hybrid DFT (HSE06) predicts that CdHg4Se3STe (#20) (-2% biaxial strain in the (010) plane) has a volume per atom of 29.4 A^3/atom.
PET-OMat-S (machine-learned potential) gives NaFeBi2O6 (#146) an elastic stiffness coefficient c44 of 49.14 GPa, a Voigt-Reuss-Hill Poisson ratio ν_VRH of 0.296, a polycrystalline longitudinal sound velocity of 4.773 km/s, an aggregate shear-wave velocity VS of 2.569 km/s and a Debye temperature ΘD from the average sound velocity of 353.8 K.
DFT (LDA) predicts that BaCaHf2O6 (#25) has a calculated minimum direct band gap of 3.736 eV.
hybrid DFT (HSE06) predicts that GeAs2Te4 (#166) (-2% uniaxial strain along [11-20]) has a calculated minimum direct band gap of 0.452 eV.
SCAN+rVV10 gives Ga6NP5 (#156) (-1% biaxial strain in the (0001) plane) an E_strain of 2.248 meV per atom and a ⟨σ∥⟩ (tension positive) of -2.279 GPa.
PBEsol+DMFT gives MnP-type MoAs (-2% biaxial strain in the (001) plane) a largest persistent d-electron local moment in the paramagnet of 0.134 Bohr magnetons, a largest unscreened (instantaneous) d-shell local moment of 1.760 Bohr magnetons and a quasi-particle mass in units of the bare band mass of 1.139.
Experimentally, SiS2 (I-42d) has a volume of 21.34 Å³/atom (diffraction). MACE-MPA-0+D3(BJ) (machine-learned potential) gives HP1-SiS2 (#14) a volume per atom of 23.2 A^3/atom.
hybrid DFT (HSE06) predicts that TiMn2Te6 (#12) (+1.5% shear strain between [010] and [001]) has a net magnetization of 0.67 μB/atom.
BEEF-vdW gives B2AsN (R3m) a density of states N(E) averaged over approximately EF ± 0.2 eV of 0.045 states/eV per atom.
DFT (r2SCAN) predicts that ScAg4Sn (F-43m) has a calculated Eg of 0.00 eV.
MACE-MPA-0 (machine-learned potential) gives ordered GaP0.2As0.8 (#44) an E_f of -0.37 eV per atom.
PBEsol+SOC predicts that AuSbAs (#198) has a density of states N(E) averaged over approximately EF ± 0.4 eV of 0.399 states/eV per atom.
HSE06+D3(BJ) predicts that HfSnS2Se2 (#10) (remark: doubtful) has a calculated Eg of 0.36 eV.
TASK gives Co3Rh5 (#123) (on the lattice of Co3Pd5) a net magnetization of 1.41 μB/atom.
DFT (r2SCAN) gives HfCoNiSi2 (#66) (-1.2% biaxial strain in the (001) plane) a volume per atom of 13.0 A^3/atom.
CHGNet 0.3.0+D3(BJ) (machine-learned potential) predicts that Zn2Si2PSb2As (#5) (+4.5% biaxial strain in the (001) plane, other dimensions held) has an E_strain of 35.70 meV per atom and a ⟨σ∥⟩ (tension positive) of 4.879 GPa.
DFT (PBEsol) gives CoAg3Ti3Al (C222) a volume per atom of 15.4 A^3/atom.
hybrid DFT (HSE06) gives Cu4CdAl (#12) (on the lattice of Cu4ZnAl) a calculated Eg of 0.00 eV.
SevenNet-0 (machine-learned potential) gives VPd2Au (P4/mmm) a Voigt–Reuss–Hill shear modulus of 49.13 GPa, a Hill Young's modulus EH of 134.9 GPa, an elastic stiffness coefficient c11 of 275.5 GPa, an elastic stiffness coefficient c12 of 118.3 GPa, an elastic stiffness coefficient c13 of 152.4 GPa and an elastic stiffness coefficient c33 of 205.5 GPa.
DFT (r2SCAN) gives GaAl3BP5 (#160) (+0.5% biaxial strain in the (10-10) plane) a conduction-band effective mass of 0.21 m_e.
DFT (r2SCAN) gives FePt5 (#65) (spins ferromagnetic) a net magnetization of 0.86 μB/atom.
hybrid DFT (HSE06) predicts that SrBi2O6 (#162) (at 7.5 GPa) has a volume strain εV of -8.052 %.
r2SCAN+D4 gives B3N2As (#42) (on the lattice of B3N2P) a density of states N(E) averaged over approximately EF ± 0.2 eV of 0.103 states/eV per atom.
DFT (LDA) gives VSn2SSe5 (#156) (on the lattice of TaSn2SSe5) a net magnetization of 0.12 μB/atom.
r2SCANh predicts that CaBi2HfO6 (#146) has a calculated minimum direct band gap of 4.332 eV.
PBEsol+D3(BJ) gives C25H20BrNO3 (#1) (at 1.5 GPa) a calculated Eg of 2.91 eV.
r2SCAN+SOC predicts that Y4Au3Zn (#123) (-1% biaxial strain in the (001) plane) has a volume per atom of 22.6 A^3/atom.
HLE16 gives Rb2TeO2F4 (#87) a conduction-band effective mass of 2.35 m_e.
DFT (r2SCAN) gives Ta5Nb2 (I4/mmm) (-4.5% biaxial strain in the (001) plane) a lattice parameter along the a axis of 3.154 Å, a unit cell dimension c of 24.56 Å, a mass density of 14.82 g/cc, a nearest-neighbor distance averaged over all atoms of 2.832 Å, a minimum distance from Ta to its nearest neighbors of 2.833 Å and a longest Ta–neighbour distance in the first coordination sphere of 2.847 Å.
BLYP predicts that Mg3Pt4Al (#139) has a density of states N(E) averaged over approximately EF ± 0.2 eV of 0.219 states/eV per atom.
In experiments on C16H6Cl2N4 (P21/c) at ambient pressure, the volume is 11.69 Å³/atom (296 K, diffraction). HSE06+D3(BJ) gives C16H6Cl2N4 (P21/c) (at 4 GPa) a volume per atom of 9.5 A^3/atom.
DFT (PBEsol) gives Ca3TeO6 (#148) a B0 of 112 GPa.